{"formula": "intermetallic FeIn", "sg": "Pm-3m", "xc": "SCAN", "calculated band gap Eg [eV]": 0.00}
{"formula": "Zn4HgTe5", "sg": "R3m", "xc": "PBEsol0+SOC", "calculated band gap Eg [eV]": 1.66}
{"formula": "AgZn2GaSe4 (silver zinc gallium selenide)", "sg": "I-42m", "case": "[110] axis strained uniaxially by +2.4%", "xc": "optB86b-vdW+U", "calculated band gap Eg [eV]": 0.78}
{"formula": "Ga2In4P3As3", "sg": "P3m1", "case": "at a pressure of 4 GPa", "xc": "evGW0@r²SCAN", "calculated band gap Eg [eV]": 1.13}
{"formula": "SrPdO3 (strontium palladium oxide)", "sg": "P6_3mc", "xc": "TPSSh", "calculated band gap Eg [eV]": 2.69}
{"formula": "HfBaSb2O8", "sg": "C2/m", "xc": "GW (G₀W₀@HSE06)", "calculated band gap Eg [eV]": 5.39}
{"formula": "Na2LaBiS4 (sodium lanthanum bismuth sulfide)", "sg": "P2/m", "case": "[100] axis strained uniaxially by +1.5%", "xc": "HSE06", "calculated band gap Eg [eV]": 2.60}
{"formula": "Cu2C4N2H4IBr", "sg": "P1", "xc": "HSE06+D3", "calculated band gap Eg [eV]": 2.02}
{"formula": "half-Heusler SnRhNb", "case": "+1.5% axial strain along [111] at fixed cross-section", "xc": "GW (G₀W₀@HSE06)", "calculated band gap Eg [eV]": 1.01}
{"formula": "intermetallic Ti5Pd", "sg": "Cmmm", "case": "+3% axial strain along [100] at fixed cross-section", "xc": "BEEF-vdW", "calculated band gap Eg [eV]": 0.00}
{"formula": "cubic TaKO3", "case": "[111] axis strained uniaxially by -1%", "xc": "HSE06", "calculated band gap Eg [eV]": 3.48, "observed": "TaKO3 (Pm-3m): band gap 3.5 eV (n-type)"}
{"formula": "TiPt2", "sg": "Cmcm", "xc": "LDA", "calculated band gap Eg [eV]": 0.00}
{"formula": "Sr2PbSe3 (strontium lead selenide)", "sg": "P-3m1", "xc": "HSE06", "calculated band gap Eg [eV]": 2.37}
{"formula": "Mo2ZrCN2", "sg": "Imm2", "xc": "PBEsol", "calculated band gap Eg [eV]": 0.00}
{"formula": "GaIn2P2As", "sg": "P3m1", "xc": "HSE06", "calculated band gap Eg [eV]": 0.80}
{"formula": "intermetallic Nb3Ru2Mo4", "sg": "P-3m1", "xc": "PBEsol", "calculated band gap Eg [eV]": 0.00}
{"formula": "FeScF6 (iron scandium fluoride)", "sg": "R-3", "xc": "GW (G₀W₀@HSE06)", "calculated band gap Eg [eV]": 8.80}
{"formula": "Cu2BiLaO2Te2", "sg": "P4mm", "xc": "MGGAC", "calculated band gap Eg [eV]": 0.60}
{"formula": "Ca3SeO6", "sg": "R-3", "xc": "PBE0", "calculated band gap Eg [eV]": 5.91}
{"formula": "GaAl2As3 (gallium aluminum arsenide)", "sg": "C222", "case": "constrained to the GaAl2P3 lattice", "xc": "DSH", "calculated band gap Eg [eV]": 1.99}
{"formula": "CdGa2O4 (cadmium gallium oxide)", "sg": "Imma", "xc": "HISS", "calculated band gap Eg [eV]": 3.64, "observed": "CdGa2O4 (Fd-3m): band gap 3.5 eV (powder, diffuse reflectance)"}
{"formula": "ScAuO2 (scandium gold oxide)", "sg": "R-3m", "case": "+1% (0001) biaxial strain", "xc": "PBEsol", "calculated band gap Eg [eV]": 1.87}
{"formula": "MgZnO2 (magnesium zinc oxide)", "sg": "P-4m2", "xc": "r²SCAN", "calculated band gap Eg [eV]": 2.52, "observed": "Mg0.5Zn0.5O (alloy): band gap 4.5 eV (film, metastable solid solution)"}
{"formula": "SnGe5Si2", "sg": "I-4", "xc": "PBEsol", "remark": "doubtful: the gap is so narrow that the bands may be crossed or inverted", "calculated band gap Eg [eV]": 0.14}